Simulation summary

compound  space group  system  theory  volume per atom [A^3/atom]  expt.
Pt (platinum)  -  -  GFN1-xTB (tight binding)  17.3  volume 15.08 Å³/atom (diffraction)
trigonal Sn9Si2C  P3m1  -  MACE-MPA-0 (machine-learned potential)  29.4  -
TaRhCu4  F-43m  -  r²SCAN  12.6  -
tetragonal Mn7CuN2  P4/mmm  -  MACE-MPA-0 (machine-learned potential)  10.7  -
monoclinic Pb2SnHgSe4  P2/m  -  GGA-PBEsol  26.4  -
tetragonal Lu2NBi  P4/nmm  under 4 GPa pressure  r²SCAN  20.8  -
C4Cl3CoO4Si  R3  at 3 GPa  r²SCAN+D3(BJ)  15.9  -
HfCr2N  Cmmm  -  r²SCAN  12.2  -
monoclinic KP3O8  C2/m  -  TPSS  12.9  -
trigonal SbSBr (antimony sulfobromide)  P3m1  -  LDA  26.2  SbSBr (Pnma): volume 26.01 Å³/atom (diffraction)
orthorhombic Cu6BiSbSe8  Amm2  (001) biaxial strain, ε = +1.2%  r²SCAN  23.3  -
AgAlSiTe2Se2  C2  C2 order with 33% unlike pairs  r²SCAN  28.6  -